## Cd2Si2PSb2As (C2)
HSE06 results
energy of formation: -0.1 eV per atom

## Au1 Se3 Sr1 Y1 (Cmcm, no. 63)
r²SCAN results
mean electron mass: 0.23 electron masses

## Ni3C (R-3c)
r²SCAN results
remark: without LO-TO splitting
top optical phonon: 687 cm⁻¹

## Fe3 O1 Pd1 (Pm-3m, no. 221), in the unit cell of Fe3PdN
r²SCAN results
lowest optical phonon at the zone centre (negative if imaginary): 102.3 cm⁻¹

## delta-AuSn (P63/mmc, no. 194), -1% uniaxial deformation along [0001]
PET-MAD-S 1.6 (machine-learned potential) results
lowest optical phonon at the zone centre (negative if imaginary): 45.92 cm⁻¹

## As4 Pb2 Si1 Sn1 (I-4, no. 82)
PET-OMAD-S (machine-learned potential) results
remark: without LO-TO splitting
top optical phonon: 377 cm⁻¹

## Cd1 I4 Ta1 (C2/m, no. 12)
rVV10 results
bulk modulus: 15 GPa

## Sr2Ag3In (Cm), at 2 GPa
PET-MAD-S 1.6 (machine-learned potential) results
volume: 25 Å³ per atom

## cubic MgZrF6
PBEsol results
lowest optical phonon at the zone centre (negative if imaginary): 26.80 cm⁻¹
mean electronic relative permittivity: 2.038
long-wavelength refractive index (mean over directions): 1.427
birefringence (extraordinary less ordinary index): 0.000

## B2 N1 P1 (Pmn21, no. 31)
r²SCAN results
hole mass (harmonic mean over directions): 0.349 m_e

## Ag1 As1 Sc2 Se2 (I-4m2, no. 119), +1% uniaxial deformation along [100]
HSE06 results
calculated band gap: 1.9 eV

## In1 O4 V1 (I41/a, no. 88)
r2SCAN+D3(BJ) results
remark: without LO-TO splitting
top optical phonon: 838 cm⁻¹
measured: In1 O4 V1 (Cmcm): highest zone-centre phonon 918 cm⁻¹ (Raman)

## As2 Ga7 P3 Sb2 (R3m, no. 160)
HSE06 results
calculated smallest direct gap: 0.259 eV

## B1 Cs3 O3 (P63/m, no. 176)
r2SCAN+D3(BJ) results
energy of formation: -2.1 eV per atom

## C1 N4 Nb1 Ta4 (P3m1, no. 156)
r²SCAN results
resistivity at 300 K: 24 μΩ cm

## Bi1 In1 O2 Sc1 (I4mm, no. 107), biaxially strained by +2.4% in the (001) plane
r²SCAN results
lattice constant a: 3.821 Å
lattice constant c: 12.95 Å
density: 7.041 g/cm³
mean distance to the nearest neighbour: 2.365 Å
shortest distance from Bi to its first shell of neighbours: 3.374 Å
strain normal to the (001) plane: -1.417 %